| formula | space group | functional | result | observed |
|---|---|---|---|---|
| AgMnHF6 | P1 | HSE06 hybrid DFT | theoretical lowest direct bandgap 1.63 eV | - |
| Cs2CdPdF6 | I4/mmm | HSE06 hybrid DFT | theoretical lowest direct bandgap 3.43 eV; theoretical Eg^SOC 3.22 eV | - |
| ZnFrBr₃ | No. 12 | HSE06 hybrid DFT | theoretical lowest direct bandgap 4.84 eV; theoretical Eg^SOC 4.69 eV; theoretical Eg^dir (with SOC) 4.69 eV | - |
| NiGd₂BaO₅ | No. 71 | HSE06 hybrid DFT | theoretical lowest direct bandgap 3.79 eV | - |
| Na2SrMnV2O8 | P21/c | HSE06 hybrid DFT | theoretical lowest direct bandgap 3.42 eV | - |
| GaSe2 | P-1 | HSE06 hybrid DFT | theoretical lowest direct bandgap 1.49 eV; theoretical Eg^SOC 1.43 eV | - |
| RhPBr₂ | No. 156 | HSE06 hybrid DFT | theoretical lowest direct bandgap 2.69 eV; theoretical Eg^SOC 1.69 eV; theoretical Eg^dir (with SOC) 2.61 eV | - |
| PuInTl₂Cl₈ | No. 10 | HSE06 hybrid DFT | theoretical lowest direct bandgap 3.27 eV | - |
| CuCrSnSe4 | Imma | HSE06 hybrid DFT | theoretical lowest direct bandgap 0.56 eV; theoretical Eg^SOC 0.50 eV | CuCrSnSe4 (cubic, Fd-3m): band gap = 0.5 eV |
| KUGeO5 | C2/c | HSE06 hybrid DFT | theoretical lowest direct bandgap 3.88 eV | - |
| Sr2AsI | R-3m | HSE06 hybrid DFT | theoretical lowest direct bandgap 2.27 eV; theoretical Eg^SOC 2.01 eV; theoretical Eg^dir (with SOC) 2.24 eV | - |
| Na₂CsBN₂ | No. 139 | r2SCAN meta-GGA | theoretical lowest direct bandgap 3.06 eV | - |
| C19H21NO3 | P1 | HSE06 hybrid DFT | theoretical lowest direct bandgap 5.07 eV; theoretical Eg^SOC 5.04 eV | - |
| IrLi₄O₅ | No. 87 | HSE06 hybrid DFT | theoretical lowest direct bandgap 1.89 eV | - |
| Ni5O8 | Imm2 | HSE06 hybrid DFT | theoretical lowest direct bandgap 1.89 eV | - |
| PbHCl₃ | No. 2 | HSE06 hybrid DFT | theoretical lowest direct bandgap 4.93 eV; theoretical Eg^SOC 4.07 eV; theoretical Eg^dir (with SOC) 4.08 eV | - |
| SnV4S8 | F-43m | HSE06 hybrid DFT | theoretical lowest direct bandgap 1.22 eV; theoretical Eg^SOC 1.19 eV | - |
| U₂Cs₃O₇ | No. 63 | r2SCAN+U | theoretical lowest direct bandgap 1.55 eV; theoretical Eg^SOC 1.24 eV | - |
| C₁₆H₂₈N₂NiO₁₀S₄ | No. 2 | HSE06 hybrid DFT | theoretical lowest direct bandgap 2.38 eV; theoretical Eg^SOC 2.29 eV | - |
| C₁₅H₈Br₂N₂ | No. 2 | HSE06 hybrid DFT | theoretical lowest direct bandgap 3.35 eV; theoretical Eg^SOC 3.24 eV | - |
| PuAcK₂O₆ | No. 14 | r2SCAN+U | theoretical lowest direct bandgap 2.18 eV; theoretical Eg^SOC 1.62 eV | - |
| Au₂SrSiTe₄ | No. 23 | HSE06 hybrid DFT | theoretical lowest direct bandgap 0.47 eV; theoretical Eg^SOC 0.45 eV; theoretical Eg^dir (with SOC) 0.45 eV | - |
| C₃₀H₄₀Br₂O₂S₂ | No. 2 | HSE06 hybrid DFT | theoretical lowest direct bandgap 3.98 eV; theoretical Eg^SOC 3.98 eV | - |
| RuLaRa₂O₆ | No. 225 | HSE06 hybrid DFT | theoretical lowest direct bandgap 2.47 eV | - |
| CuCaO₂ | No. 65 | HSE06 hybrid DFT | theoretical lowest direct bandgap 0.93 eV | - |
| NpRh₂Li₃Se₆ | No. 12 | HSE06 hybrid DFT | theoretical lowest direct bandgap 1.35 eV | - |
| CdIn2I2Cl2 | C2/m | HSE06 hybrid DFT | theoretical lowest direct bandgap 2.79 eV; theoretical Eg^SOC 2.72 eV; theoretical Eg^dir (with SOC) 2.77 eV | - |
| C₉H₁₀ | No. 14 | r2SCAN+rVV10 | theoretical lowest direct bandgap 3.30 eV | - |
| BaAgAuF6 | C2 | r2SCAN meta-GGA | theoretical lowest direct bandgap 0.85 eV; theoretical Eg^SOC 0.74 eV | - |
| AgTl₂PSe₄ | No. 82 | r2SCAN+rVV10 | theoretical lowest direct bandgap 1.29 eV; theoretical Eg^SOC 1.14 eV | - |
| YH₃ | No. 185 | HSE06 hybrid DFT | theoretical lowest direct bandgap 0.44 eV; theoretical Eg^SOC 0.44 eV; theoretical Eg^dir (with SOC) 0.44 eV | YH3 (P63cm): optical gap = 2.66 eV (at room temperature, by optical transmission, on an epitaxial film) |
| CsNpVO6 | Imma | HSE06 hybrid DFT | theoretical lowest direct bandgap 1.97 eV | - |